DFT results

rock-salt CsF (Fm-3m), (100) surface, against: Si; HSE06, as a correction to r2SCAN+rVV10; HSE06 ionization potential: 6.85 eV; EA (HSE06): -0.51 eV
Mg2C3 (Pnnm); DFT-HSE06; calculated minimum direct band gap: 3.52 eV
rock-salt ZrAs; DFT-r2SCAN; volume per atom: 20 Å3/atom; vs experiment: ZrAs (P63/mmc): volume = 20.16 Å³/atom (diffraction)
Ti2Cd2N (P-3m1); DFT-r2SCAN; calculated bandgap energy: 0.0 eV
NaCa3AlAs2Se2 (C2/c); an optimally tuned hybrid (PBE-based, with a spin-orbit correction); calculated difference between the minimum direct gap and the fundamental gap with the optimally tuned hybrid functional: 0.04 eV
Ba12Mg2ZrAs8Se4 (P2), (100) surface; the study of adsorption in HSE06+D4 (starting from r2SCAN+rVV10's structures); HSE06+D4 adsorption energy of sulfur: -1.30 eV
Mg2OSe (Pmmn); DFT-r2SCAN; shear modulus: 55 GPa; Young's modulus (Y): 138 GPa
ScVO4 (C2/m); DFT-HSE06; calculated bandgap energy: 4.4 eV; vs experiment: ScVO4 (I41/amd): optical gap = 3.49 eV (77 K, lowest band of the luminescence excitation spectrum)
Lu2HgO4 (C2/m); DFT-r2SCAN; calculated bandgap energy: 2.5 eV
Ag16HfTa14MoO48 (R3), (10-11) surface; DFT-r2SCAN (remark: perhaps lowered by a distortion); surface energy per unit area: 1.3 J/m2
Ba24AuZr5O36 (P-1); r2SCAN0 (remark: the magnetic order is undecided); net magnetic moment μ: 0.0 μ_B/atom
KBa7In4Nb4O24 (P-43m), V_O^× defect; DFT-r2SCAN; total magnetic moment change ΔM upon vacancy formation: 0.00 Bohr magnetons
BaAg2SiTe4 (I222), interstitial H; r2SCAN+rVV10, against HSE06's band edges; formation energy of H_i⁺ at the VBM: 1.84 eV
InGaF6 (R-3); r2SCAN+rVV10 (remark: or more); minimum CB to CB+1 separation ΔE_min around the CBM: 5.00 eV; vertical energy gap from the conduction band edge to the next band up: 5.00 eV
Mo2SiC (P6_3/mmc); DFT-r2SCAN; volumetric mass density: 7.53 g/cc; signed distance to the hull of all other phases (positive above): 201 meV per atom; cohesive energy (E_coh): 5.98 eV atom⁻¹; total DOS at the Fermi energy: 0.55 per eV per atom
Fe3ZnC (R-3m); DFT-r2SCAN; largest site-resolved magnetic moment: 2.42 Bohr magnetons; net magnetization: 0.00 T; unsigned degree of spin polarisation at EF: 0.00 %; magnetic energy difference ΔE = E_other − EFM (lowest-energy other order): -96 meV per magnetic atom
NaGe30MoTe8Se24 (R3m); r2SCAN+rVV10 (remark: the magnetic order is undecided); net magnetic moment μ: 0.0 μ_B/atom
KHf2N3 (I4/mmm); DFT-r2SCAN (remark: with a line 68% as strong at 173 cm⁻¹); phonon frequency ω of the strongest Raman-active mode with ω > 50 cm⁻¹: 621 cm^-1
BaIr2Ge2(001) (I4/mmm); r2SCAN+rVV10; workfunction: 1.6 eV
Tl2GeO3 (Cmce); DFT-r2SCAN; volumetric mass density: 7.73 g/cc; signed distance to the hull of all other phases (positive above): 28 meV per atom; cohesive energy (E_coh): 4.07 eV atom⁻¹
LiTa3Os4 (I4/mmm), (112) surface; DFT-r2SCAN; workfunction: 4.1 eV
Zr4N5Te (P-3m1); DFT-r2SCAN; volumetric mass density: 6.27 g/cc; signed distance to the hull of all other phases (positive above): 107 meV per atom; cohesive energy (E_coh): 6.47 eV atom⁻¹; total DOS at the Fermi energy: 0.15 per eV per atom
BaCeO3 (Pnma); DFT-r2SCAN; volumetric mass density: 6.30 g/cc; signed distance to the hull of all other phases (positive above): -39 meV per atom; cohesive energy (E_coh): 6.33 eV atom⁻¹; vs experiment: density = 6.355 g/cm³ (perovskite type, X-ray cell volume)
Be49C17N10 (F-43m); r2SCANh; calculated minimum direct band gap: 3.21 eV; volumetric mass density: 2.56 g/cc; signed distance to the hull of all other phases (positive above): 42 meV per atom
CsRbWMo2Tc3Sb3Se3 (P21/m); r2SCAN+rVV10; volumetric mass density: 6.74 g/cc; signed distance to the hull of all other phases (positive above): 73 meV per atom; cohesive energy (E_coh): 4.64 eV atom⁻¹
Be8Ge8P15N (P1); DFT-r2SCAN; calculated bandgap energy: 1.2 eV
KTh2O2 (I4/mmm); DFT-r2SCAN; shear modulus: 15 GPa; Young's modulus (Y): 36 GPa
W2C (Pnnm); DFT-r2SCAN; K0: 352 GPa
Ni2Cu49Ge6 (C2/m), (001) surface; RPBE; ΔE_H (RPBE): -0.18 eV; adsorption energy of OH calculated with the RPBE functional: -0.08 eV; ΔE_H* − ΔE_OH* from RPBE: -0.10 eV
Y2BiGaO7 (P-1); DFT-r2SCAN; volume per atom: 13 Å3/atom
AlVO4 (P3_121); DFT-r2SCAN; shear modulus: 17 GPa; Young's modulus (Y): 36 GPa
TaIO5 (Pm); HSE06 with spin-orbit coupling where it matters, over all directions; CBM effective mass: 0.81 m₀